At the r2SCAN level, a (010) thin film of Al3 Cu1 Ru2 (~12 Å thick ({110} of the parent cubic lattice)) shows an electron work function of 4.81 eV.
According to HISS, a (111) thin film of CmPd3 (approximately 7 Å thick) (remark: not the ground state) has a magnetization M of 1.80 Bohr magnetons per atom.
According to PBEsol, a neutral Ge interstitial in V10Ge7 (space group P-31m) (34-atom cell, V-rich) has an energy of formation of 1.72 eV.
At the PBEsol level, a Ru_Fe center in Co1 Fe2 Ni2 Pt3 (space group Pmmm) (1-in-8 replacement) shows a substitution energy of 1.08 eV.
At the r2SCAN level, Ba1 Fe2 O6 Sr2 (space group I4/mmm) (remark: not the ground state) shows a calculated band-gap energy of 0.00 eV.
According to PBEsol, Al2 Cu3 Pt2 (space group R3m) has an E_f of -0.22 eV per atom.
At the r2SCAN+rVV10 level, iron digermanide (space group I4/mcm) shows an electronic density of states near the Fermi level (within about 0.4 eV) of 0.401 states/eV per atom, a spin polarisation in the vicinity of the Fermi level of -5.84 % and a largest atomic spin magnetic moment of 2.006 μ_B. When FeGe2 (I4/mcm) is measured, the ordered moment is 1.2 μB (tetragonal Al2Cu type, for Fe).
At the HSE06 level, the (0 0 1) face of F6 Ti1 Y1 (space group Fm-3m) (12.4 Å thick) shows a magnetization M of 0.12 Bohr magnetons per atom.
At the PBEsol level, Mg3 Pt2 Zr1 (space group Pmc2_1) shows an elastic-constant Debye temperature T_D of 229.8 K.
At the PBEsol level, a neutral v_Zn center in Ba1 Ca1 Sb2 Zn1 (space group Cmc2_1) (30-site supercell, all Δμ = 0 relative to the elemental phases) shows an energy of formation of 1.51 eV.
According to PBEsol, the (1 0 0) face of Ba1 Fe1 Mo1 P2 (space group I-4m2) (3.9 Å thick) has a γ_surf of 1.44 J m⁻².
According to PBEsol, a neutral v_Rb center (site 1 of 2) in Pb1 Rb4 Sn1 Zn2 (space group Amm2) (32-atom host supercell) (remark: doubtful: the moment doesn't fit the electron count, so bands are partly filled on this k-mesh) has a calculated widest DOS gap near the Fermi level E_F of 0.318 eV and a calculated highest occupied to lowest unoccupied eigenvalue gap of 0.000 eV.
According to r2SCAN, SrRhGa (space group P4/nmm) has an a-axis length of 4.400 Å, a cell parameter along the c axis of 7.416 Å, a ρ_calc of 6.021 g/cm3, an average nearest-neighbor distance ⟨d_NN⟩ of 2.726 Å and a minimum nearest-neighbour distance of 2.510 Å.
At the mBEEF level, a sheet of LaPtI (space group P-3m1) (2 layers) shows an electron affinity (EA) of 4.20 eV.
According to r2SCAN, Bi3 Br2 Na1 O4 (space group Amm2) has an a-axis length of 5.562 Å, a lattice constant b of 5.571 Å and a cell parameter along the c axis of 12.69 Å.
According to SevenNet-0 (machine-learned potential), the (1 1 0) face of Cr1 Mo2 W1 (space group P4/mmm) (8.7 Å thick) has a γ_surf of 2.75 J m⁻².
According to HSE12, a freestanding sheet of As3 Bi1 S6 (space group P2_1/m) (2-layer) has an electron affinity (EA) of 4.13 eV.
According to HSE06, a Sn_Ta center in D022 TaPd3 (space group I4/mmm) (x_Sn = 11.1%) has an electronic density of states near the Fermi level (within about 0.4 eV) of 0.284 states/eV per atom.
At the r2SCAN+D3(BJ)-ATM level, the (1 1 0) face of Sc7 Y3 (space group C2/m) (9.0 Å thick) shows an electronic density of states near the Fermi level (within about 0.2 eV) of 2.027 states/eV per atom.
According to SevenNet-0 (machine-learned potential), a Zr_U center in cubic Laves phase UIr2 (1-in-8 replacement) has a substitution energy of -0.59 eV.
According to WC, Cd3Zn2S2Te3 (space group Cm) has a calculated highest occupied to lowest unoccupied eigenvalue gap of 0.000 eV.
According to HSE06, a Sc_Nb center in Mo2 Nb1 W5 (space group I4/mmm) (1-in-4 replacement) has a substitution energy of 1.20 eV.
According to HSE06, a Sb_Bi center (3-fold site) in As1 Bi2 S2 (space group C2/m) (x_Sb = 5%) has a calculated widest DOS gap near the Fermi level E_F of 0.785 eV and a calculated highest occupied to lowest unoccupied eigenvalue gap of 0.785 eV.
According to LDA, a freestanding sheet of Se1 Ta2 Te2 (space group C2/m) (2-layer) has an electronic density of states near the Fermi level (within about 0.2 eV) of 0.407 states/eV per atom.